Computed values

## Mo2S3Se in P3m1, +0.5% uniaxial strain along [11-20]
PBE+D3(BJ) results
remark: without LO-TO splitting
highest-frequency Γ mode without LO–TO splitting: 460 1/cm

## antifluorite Li2S in Fm-3m
GGA-PBEsol results
remark: without LO-TO splitting
highest-frequency Γ mode without LO–TO splitting: 385 1/cm
measured: highest zone-centre phonon = 373 cm⁻¹ (powder, Raman spectroscopy)

## In2S3 in R-3
r²SCAN results
remark: without LO-TO splitting
highest-frequency Γ mode without LO–TO splitting: 334 1/cm
measured: In2S3 (beta, I41/amd): highest zone-centre phonon = 368 cm⁻¹ (300 K, Raman)

## L12 FePd3
r²SCAN results
remark: without LO-TO splitting
highest-frequency Γ mode without LO–TO splitting: 218 1/cm

## WMoS2Se2 in P-6m2
PBE+D3(BJ) results
remark: without LO-TO splitting
highest-frequency Γ mode without LO–TO splitting: 455 1/cm

## wurtzite MgTe in P63mc, +3% uniaxial strain along [1-100]
GGA-PBEsol results
remark: without LO-TO splitting
highest-frequency Γ mode without LO–TO splitting: 257 1/cm

## CdHgSe2 in P-4m2, -1% biaxial strain in the (001) plane
WC results
remark: without LO-TO splitting
highest-frequency Γ mode without LO–TO splitting: 188 1/cm

## CsCl-type AgCd
DFT-LDA results
remark: without LO-TO splitting
highest-frequency Γ mode without LO–TO splitting: 145 1/cm

## Al2O3 in R-3, +2% uniaxial strain along [0001]
GGA-PBEsol results
remark: without LO-TO splitting
highest-frequency Γ mode without LO–TO splitting: 714 1/cm
measured: unstrained Al2O3 (corundum, R-3c): highest zone-centre phonon = 751 cm⁻¹ (ceramic, Raman backscattering)

## Zn4SSe2Te in I-4
Stillinger-Weber (force field) results
remark: without LO-TO splitting
highest-frequency Γ mode without LO–TO splitting: 415 1/cm

## SiGe in P-6m2, -1.5% biaxial strain in the (10-10) plane, other dimensions held
GFN1-xTB (tight binding) results
remark: without LO-TO splitting
highest-frequency Γ mode without LO–TO splitting: 408 1/cm
measured: Si0.5Ge0.5 (diamond-type random alloy, Fd-3m): highest zone-centre phonon = 490 cm⁻¹ (film, 300 K, Raman scattering)

## Ru6GeSi in R-3m
PET-OMat-S (machine-learned potential) results
remark: without LO-TO splitting
highest-frequency Γ mode without LO–TO splitting: 389 1/cm

## ScNbO4 in P-4m2
r²SCAN results
remark: without LO-TO splitting
highest-frequency Γ mode without LO–TO splitting: 666 1/cm

## AlN in Fm-3m, -4.5% biaxial strain in the (110) plane
LAK results
remark: without LO-TO splitting
highest-frequency Γ mode without LO–TO splitting: 673 1/cm
measured: AlN (F-43m): highest zone-centre phonon = 646 cm⁻¹ (film, infrared spectroscopic ellipsometry)

## Al2SeS in R3m
PET-OMat-S+D3(BJ) (machine-learned potential) results
remark: without LO-TO splitting
highest-frequency Γ mode without LO–TO splitting: 473 1/cm

## TiWSn6 in C2/m
PET-OMat-S (machine-learned potential) results
remark: without LO-TO splitting
highest-frequency Γ mode without LO–TO splitting: 180 1/cm